Computed values

Calculations on rhombohedral PtHf3S7Te (R3m, rhombohedral) with DFT-HSE06 yield a theoretical energy band gap of 1.05 eV. With DFT-HSE06, we obtain for 2H delafossite CuYO2 (+1% isotropic strain within the (0001) plane) a theoretical energy band gap of 3.91 eV. Experimentally, unstrained CuYO2 (phase not stated) has an optical gap of 3.5 eV. Calculations on CdI2-type HfS2 with DD-r2SCANH yield a theoretical energy band gap of 2.10 eV. In the lab, it shows a band gap of 1.96 eV (1T octahedral layered). With HSE03, we obtain for tetragonal Mo2V5 (I4/mmm, tetragonal) (at 10 gigapascals) a theoretical energy band gap of 0.00 eV. With DFT (LDA), we obtain for triclinic Sc2TeSe3 (P1, triclinic) (-4.5% isotropic strain within the (010) plane) a theoretical energy band gap of 0.00 eV. With DFT-HSE06, we obtain for tetragonal Cu3Au2 (I4/mmm, tetragonal) (at 12 gigapascals) a theoretical energy band gap of 0.00 eV. With DD-r2SCANH, we obtain for ZnO (P63mc) a theoretical energy band gap of 3.19 eV. Experimentally, ZnO (phase not stated) has a band gap of 3.35 eV (bulk, listed as optical band gap). Calculations on tetragonal Hf2CuSb3 (P-4m2, tetragonal) with WC yield a theoretical energy band gap of 0.00 eV. With r2SCAN0+SOC, we obtain for rhombohedral Al2In3Sb2As3 (R3m, rhombohedral) (uniaxial strain ε = -2% along [1-100]) a theoretical energy band gap of 0.84 eV. Calculations on tetragonal AlZn2CuS4 (I-42m, tetragonal) with DFT-HSE06 yield a theoretical energy band gap of 3.10 eV. Calculations on rhombohedral BiKS2 (R3m, rhombohedral) (at 3 gigapascals) with AM05 yield a theoretical energy band gap of 1.41 eV. As measured, BiKS2 (R-3m) at ambient pressure has a band gap of 1.55 eV (powder, diffuse reflectance). Calculations on HfZr4S3Se7 (P3m1) with rVV10 yield a theoretical energy band gap of 0.34 eV. With WC, we obtain for monoclinic ReBa2H7 (Cm, monoclinic) (-0.8% isotropic strain within the (001) plane) a theoretical energy band gap of 1.30 eV. With DD-RSH-CAM, we obtain for Cu2AlGaTe4 (I-4) a theoretical energy band gap of 1.77 eV. In experiments on Cu2AlGaTe4 (alloy, I-42d), the band gap is 1.42 eV (nanostructure). Calculations on monoclinic VLiF6 (C2/m, monoclinic) with DFT-HSE06 yield a theoretical energy band gap of 4.95 eV. With rVV10, we obtain for CdI2-type GeI2 (P-3m1) (+1.5% biaxial strain in the (0001) plane) a theoretical energy band gap of 1.79 eV. As measured, unstrained GeI2 (P-3m1) has a band gap of 2.59 eV (optical measurement). With DFT-HSE06, we obtain for hexagonal ZrHf3C2N2 (P-6m2, hexagonal) a theoretical energy band gap of 0.00 eV. With DFT-HSE06, we obtain for orthorhombic W3V2C5 (Amm2, orthorhombic) a theoretical energy band gap of 0.00 eV. Calculations on orthorhombic ZrMgN2 (Pnma, orthorhombic) (lattice fixed to that of MgTiN2) with DFT-HSE06 yield a theoretical energy band gap of 2.25 eV. Calculations on orthorhombic HfLaC (Pmmn, orthorhombic) with optB88-vdW yield a theoretical energy band gap of 0.00 eV. With LAK, we obtain for tetragonal Al2Si (P4/nmm, tetragonal) a theoretical energy band gap of 0.00 eV. Calculations on monoclinic WNb6 (C2/m, monoclinic) with DFT-r2SCAN yield a theoretical energy band gap of 0.00 eV. Calculations on monoclinic PtCaAs2O8 (C2/m, monoclinic) (-1% isotropic strain within the (001) plane) with DFT-HSE06 yield a theoretical energy band gap of 3.37 eV. Calculations on orthorhombic Ir2MoTi3 (Cmmm, orthorhombic) with HISS yield a theoretical energy band gap of 0.00 eV. Calculations on tetragonal Co2LaBGe (I4mm, tetragonal) with WC yield a theoretical energy band gap of 0.00 eV. Calculations on Be3Zn2Se5 (R3m) (on the lattice of Be3Zn2S5) with DFT-HSE06 yield a theoretical energy band gap of 2.50 eV. Calculations on monoclinic HgCd3STe3 (Pm, monoclinic) (at 1.5 gigapascals) with optB86b-vdW (remark: doubtful: the gap is so narrow that the bands may be crossed or inverted) yield a theoretical energy band gap of 0.07 eV. With DFT-HSE06, we obtain for HfV5 (P-3m1) a theoretical energy band gap of 0.00 eV. Calculations on monoclinic Sr2SeS2 (C2/m, monoclinic) (lattice fixed to that of Ba2SeS2) with M06-2X yield a theoretical energy band gap of 4.25 eV. With DFT-HSE06, we obtain for tetragonal Sc2O (P4/nmm, tetragonal) a theoretical energy band gap of 0.00 eV. Calculations on monoclinic HgCdMn2S3Se (Pm, monoclinic) with DFT-HSE06 (remark: not the ground state) yield a theoretical energy band gap of 1.36 eV. With DFT (LDA), we obtain for AgAlSn (F-43m) a theoretical energy band gap of 0.00 eV.